First-principles data

| crystal | symmetry | theory | result | lab value |
|---|---|---|---|---|
| EuMo2Al4 | I4/mmm | r2SCAN meta-GGA | shear modulus 84 GPa; Young's modulus 206 GPa | - |
| Cs3TaTe4 | #114 | DFT (PBE) | density 4.44 g/cm³; energy above competing phases -68 meV/atom; cohesive energy 3.33 eV/atom | - |
| WO3 | #11 | r2SCAN+D4 | volume 12.5 Å³ per atom | WO3 (P21/c): volume = 13.22 Å³/atom (diffraction) |
| Pb2P2Se6 | #148 | HSE06 hybrid DFT | calculated band gap 1.96 eV | Pb2P2Se6 (P21/c): band gap = 1.88 eV |